{"formula": "Te7Se5", "sg": "P1, no. 1", "xc": "PBE+D3(BJ)", "density [g/cm³]": 6.179, "mean distance to the nearest neighbour [Å]": 2.644, "lattice constant a [Å]": 5.680, "lattice constant b [Å]": 8.364, "lattice constant c [Å]": 8.376, "mean distance from Te to its 2 nearest neighbours [Å]": 2.768}
{"formula": "Li3Sc", "sg": "Pm-3m, no. 221", "xc": "PBEsol", "density of states within about 0.4 eV of the Fermi level [states/eV per atom]": 1.312, "shear modulus (Hill average) [GPa]": 6.26, "Young's modulus (Hill average) [GPa]": 17.23, "Poisson's ratio (Hill average)": 0.376}
{"formula": "ordered Ga0.5Al0.5Sb0.5As0.5", "sg": "R3m, no. 160", "case": "neutral aluminum antisite on the gallium site (AlGa), 28 atoms per supercell, pure elements as reference", "xc": "PET-MAD-S 1.6 (machine-learned potential)", "formation energy [eV]": -0.1}
{"formula": "ordered Zr0.25Hf0.75O2", "sg": "Pmmm, no. 47", "case": "neutral zirconium antisite on the hafnium site (ZrHf) (site 3 of 3), 24 atoms/cell", "xc": "SCAN", "calculated widest gap near the Fermi level [eV]": 4.160, "calculated gap between filled and empty levels [eV]": 4.160}
{"formula": "Ta2O5", "sg": "Pmmn, no. 59", "case": "(010)-oriented surface, 6.5 Å thick film", "observed": "Ta2O5 (phase not stated): electron affinity = 3.3 eV", "xc": "HSE06@PBE", "electron affinity [eV]": 3.0}
{"formula": "ordered CdS0.8Se0.2", "sg": "R3m, no. 160", "case": "(11-20)-oriented surface, 8.5 Å thick film", "xc": "PBE", "mean distance to the nearest neighbour [Å]": 2.523, "distance between the film's outermost nuclei [Å]": 7.118, "shortest distance between two atoms [Å]": 2.491}
{"formula": "BiSbTe3", "sg": "R3m, no. 160", "case": "nanosheet, 3L", "xc": "PBE+D3(BJ)", "mean distance to the nearest neighbour [Å]": 3.059, "height between the outermost atoms [Å]": 27.66, "mean spacing of the layers [Å]": 10.10}
{"formula": "CsCuO", "sg": "Cmcm, no. 63", "observed": "a = 5.899, b = 10.238, c = 5.086 Å (diffraction, on the paper's own axes)", "xc": "PBEsol", "lattice constant a [Å]": 5.890, "lattice constant b [Å]": 10.37, "lattice constant c [Å]": 4.961, "density [g/cm³]": 4.659, "mean distance to the nearest neighbour [Å]": 2.214, "shortest distance between two atoms [Å]": 1.816}
{"formula": "Ag2O3", "sg": "Fdd2, no. 43", "case": "(010)-oriented surface, 6.5 Å thick film", "xc": "PBE+D3", "ionization potential [eV]": 7.0}
{"formula": "corundum-type Ga2O3", "case": "(10-11)-oriented surface, 4.2 Å thick film", "xc": "PBE", "surface energy [J/m2]": 1.2}
{"formula": "CoPtNi", "sg": "P3m1", "xc": "PBEsol", "volume [Å³/atom]": 12}
{"formula": "K2WCl6", "sg": "Fm-3m, no. 225", "case": "(111)-oriented surface, 17.3 Å thick film", "xc": "PBE", "mean distance to the nearest neighbour [Å]": 2.617, "distance between the film's outermost nuclei [Å]": 14.40, "shortest distance between two atoms [Å]": 2.376}
{"formula": "Ca3Hg2", "case": "film, in (100) orientation,, with a thickness of about 8 Å", "xc": "PBE+D4", "work function [eV]": 3.0}
{"formula": "RbLaCl4", "sg": "R-3m, no. 166", "case": "(11-20)-oriented surface, 5.1 Å thick film", "xc": "PBE0@PBE", "ionization potential [eV]": 8.4}
{"formula": "GaAl2AsSb2", "sg": "P1, no. 1", "xc": "PBE", "lattice constant a [Å]": 4.291, "lattice constant b [Å]": 7.418, "lattice constant c [Å]": 11.33}
{"formula": "HfTiO4", "sg": "P21212", "case": "Ta substituting for Hf, 1 in 4", "xc": "PBE0", "remark": "doubtful", "net spin moment of the cell [μB]": 0.000, "largest spin moment on one atom [μB]": 0.058}
{"formula": "ordered Hf0.5Zr0.5SeTe", "sg": "P2/m, no. 10", "case": "nanosheet, 1-layer-thick film", "xc": "rev-vdW-DF2", "mean distance to the nearest neighbour [Å]": 2.745, "height between the outermost atoms [Å]": 3.715, "lattice constant a [Å]": 3.840, "lattice constant b [Å]": 6.633}
{"formula": "ordered Sn0.5Si0.5O2", "sg": "Cmmm, no. 65", "case": "neutral missing oxygen atom (VO) (next to 1 Si and 2 Sn), 24-atom simulation cell, +2% equibiaxial strain parallel to (001), a {001} plane of the underlying tetragonal lattice", "xc": "PBEsol", "mean outward shift of the defect site's first shell of neighbours [Å]": -0.090, "largest shift of a host atom [Å]": 0.213}
{"formula": "Hf2ZrSnO8", "sg": "Pmmm", "case": "La substituting for Hf (site 1 of 2), 1 in 4", "xc": "mBJ", "calculated gap between filled and empty levels [eV]": 0.000}
{"formula": "LaYO3", "sg": "C2/m", "case": "(001) surface, 11.4 Å film", "xc": "vdW-DF-C09", "remark": "doubtful: it includes the strain energy of another functional's geometry", "surface energy [J/m2]": 1.1}
{"formula": "Fe4Ni", "sg": "C2/m, no. 12", "xc": "PBEsol", "shortest distance between two atoms [Å]": 2.411}
{"formula": "BaLaGaO4", "sg": "P212121", "case": "Cd substituting for Ga, 1 in 4", "xc": "PBEsol", "net spin moment of the cell [μB]": 1, "largest spin moment on one atom [μB]": 0.252}
{"formula": "AlSc2N3", "sg": "I4/mmm", "case": "(001) surface, 6.5 Å film", "xc": "LDA", "calculated band gap [eV]": 0.6}
{"formula": "Ge2Sc2Se5", "sg": "P-3m1", "case": "sheet, 1 layer", "xc": "HSE06", "ionization potential [eV]": 6.1}
{"formula": "MgCdAsCl", "sg": "P3m1", "xc": "HSE06", "calculated smallest direct gap [eV]": 0.358}
{"formula": "hexagonal close-packed Lu", "observed": "volume = 29.69 Å³/atom (diffraction)", "xc": "r2SCAN", "volume [Å³/atom]": 29}
{"formula": "BN", "case": "sheet", "xc": "HSE06", "electron affinity [eV]": 1.0}
{"formula": "PtSSe", "sg": "P2_1/m, no. 11", "case": "nanosheet, 2L", "xc": "PBE+D3(BJ)", "mean distance to the nearest neighbour [Å]": 2.434, "height between the outermost atoms [Å]": 7.548, "mean spacing of the layers [Å]": 4.913}
{"formula": "IrPdSi2", "sg": "Pmn2_1, no. 31", "case": "(100)-oriented surface, 5.2 Å thick film", "xc": "PBEsol", "work function [eV]": 4.9}
{"formula": "TiWN2", "sg": "P-6m2, no. 187", "case": "carbon dopant on a nitrogen site (CN), with 25% carbon", "xc": "PBEsol", "density of states within about 0.4 eV of the Fermi level [states/eV per atom]": 0.402}
{"formula": "ordered In0.375Al0.625P", "sg": "Cm, no. 8", "case": "germanium dopant on an aluminum site (GeAl) (site 4 of 5), 1-in-10 replacement", "xc": "PBEsol", "lattice constant a [Å]": 25.96, "lattice constant b [Å]": 3.995, "lattice constant c [Å]": 6.861, "mean distance from the doped site to its 4 nearest neighbours [Å]": 2.401, "change in volume per atom [%]": 0.032}
{"formula": "orthorhombic WB", "case": "(001)-oriented surface, 7.8 Å thick film", "xc": "PBE", "density of states within about 0.2 eV of the Fermi level [states/eV per atom]": 0.609}